Computed values

According to r2SCAN+SOC, Hf5ZrGa2N2 in Amm2 has a calculated band gap of 0.00 eV.
At the r2SCAN+rVV10 level, IrPt$_5$Ni$_3$ in P31m, no. 157 shows a density of states within about 0.2 eV of the Fermi level of 0.713 states/eV per atom, a spin polarisation near the Fermi level of -27.98 % and a largest spin moment on one atom of 1.127 μB.
According to GAM, Rb2HfCl4Br2 in I4/mmm has a calculated smallest direct gap of 3.589 eV.
According to SOGGA11, blue gold (AuIn$_2$) has a lowest optical phonon at the zone centre (negative if imaginary) of 120.8 cm⁻¹.
At the PET-OMat-S (machine-learned potential) level, MoVC$_2$ in P6$_3$/mmc, no. 194 shows a volume of 9.9 Å³ per atom.
At the GGA-PBEsol level, Sr$_5$CaAs$_4$P$_2$ in Amm2, no. 38 shows a shear modulus (Hill average) of 27.31 GPa, a Young's modulus (Hill average) of 68.44 GPa, a highest zone-centre vibration of the computed cell of 385.2 cm⁻¹, an energy of mixing from Ca3As2P and Sr3As2P in the P-62m structure of 5.798 meV/atom, a Poisson's ratio (Hill average) of 0.253 and a longitudinal speed of sound in a polycrystal of 4.485 km/s.
In the lab, ZnWO4 (P2/c) shows a volume of 11.07 Å³/atom (293 K, diffraction). According to GGA-PBEsol, ZnWO$_4$ (zinc tungstate) in I4$_1$/a, no. 88 (remark: doubtful: it relaxed to a cell whose proportions differ from the given one's by over 8%) has a volume of 10.9 Å³ per atom.
According to r²SCAN, PtAu$_2$ in C2/m, no. 12 (uniaxial strain ε = +2.4% along [100]) has a volume of 16.7 Å³ per atom.
According to GGA-PBEsol, SnSi4C5 in R3m has a static permittivity of 11.1.
According to GGA-PBEsol, CaMnSi$_2$O$_6$ in R$\bar{3}$, no. 148 (uniaxial strain ε = -2% along [11$\bar{2}$0]) has a largest spin moment on one atom of 4.291 μB, an energy relative to the unstrained cell of 1.501 meV/atom and a uniaxial stress, positive in tension of -1.908 GPa.
At the optB88-vdW level, In$_4$NAs$_3$ in Pmm2, no. 25 (same cell size and shape as In$_4$NP$_3$) shows a density of states within about 0.2 eV of the Fermi level of 0.045 states/eV per atom.
According to r2SCAN+D3(BJ)-ATM, CsHTe in P2$_1$/m, no. 11 (remark: without LO-TO splitting) has a top optical phonon of 2072 cm⁻¹.
At the OFR2 level, ordered Zn$_{0.5}$Cd$_{0.5}$At$_2$ in P222$_1$, no. 17 shows a calculated smallest direct gap of 1.885 eV.
According to DFT-LDA, RbNaO in F-43m (remark: doubtful) has a hole mass (harmonic mean over directions) of 3.047 m_e.
At the HSE level, NbNiSn in F-43m (at 1.5 GPa) shows a lowest optical phonon at the zone centre (negative if imaginary) of 201.2 cm⁻¹.
According to GGA-PBEsol, ordered Ta$_{0.25}$Nb$_{0.75}$Mo in Pmmm, no. 47 has an elastic Debye temperature of 378.0 K.
According to r2SCAN+D3(BJ), ordered LiMg$_{0.5}$Zn$_{0.5}$H$_3$ in R3, no. 146 has a calculated band gap of 2.92 eV.
According to optPBE-vdW, Fr$_2$K$_2$OBr$_2$ in I4/mmm, no. 139 (same cell size and shape as Fr$_2$K$_2$OI$_2$) has a calculated smallest direct gap of 0.871 eV.
According to HSE, CdGa$_4$Sb$_4$Se in R3m, no. 160 has a volume of 29.0 Å³ per atom.
At the r2SCAN+D3(BJ) level, NaCdAs in F$\bar{4}$3m, no. 216 shows an energy of formation of -0.47 eV per atom.
At the GGA-PBEsol level, niobium gallium carbide MAX phase in P6$_3$/mmc, no. 194 shows a lowest optical phonon at the zone centre (negative if imaginary) of 83.12 cm⁻¹.
According to PET-MAD-S 1.6 (machine-learned potential), InBiV$_2$O$_8$ in I$\bar{4}$m2, no. 119 has a volume of 13.2 Å³ per atom.
In experiments on unstrained NbAl3 (phase not stated), the band gap is 0 eV (metallic, no gap). According to r²SCAN, D022 niobium trialuminide in I4/mmm, no. 139 (uniaxial strain ε = -1.5% along [100]) has a calculated band gap of 0.00 eV.
According to AM05, NaHClBr in Cm, no. 8 (under biaxial strain of -0.75% in the (100) plane) has a calculated smallest direct gap of 4.768 eV.
According to TASK, Pb3GeO6 in R-3 has a mean electron mass of 2.93 electron masses.
At the GGA-PBEsol level, Sr$_3$Sc$_2$Ag$_2$O$_5$Se$_2$ in I4/mmm, no. 139 (remark: without LO-TO splitting) shows a top optical phonon of 744 cm⁻¹.
In the lab, Hg3Se2Cl2 (I213) shows a volume of 26.56 Å³/atom (diffraction). According to GGA-PBEsol, Hg$_3$Se$_2$Cl$_2$ in I2$_1$3, no. 199 has a volume of 26.7 Å³ per atom.
At the r²SCAN level, ZnPd$_2$Cu in Fm$\bar{3}$m, no. 225 (under biaxial strain of -0.8% in the (110) plane) shows a density of 10.60 g/cm³, a mean distance to the nearest neighbour of 2.577 Å, a shortest distance from Cu to its first shell of neighbours of 2.578 Å, a longest distance from Cu to its first shell of neighbours of 2.603 Å and a strain normal to the (110) plane of 0.683 %.
At the HSE level, HgSnSTe in C2/m (on the lattice of PbSnSTe) shows a calculated band gap of 0.00 eV.
According to GGA-PBEsol, FeRh$_3$Al$_2$ in P4/mmm, no. 123 (uniaxial strain ε = -3% along [100]) has a volume of 12.9 Å³ per atom.
At the DFT-LDA level, GaAlNP in P3m1 (remark: without LO-TO splitting) shows a top optical phonon of 672 cm⁻¹.
At the GGA-PBEsol level, ScPtPdZn in I-4m2 shows an energy of formation of -0.90 eV per atom.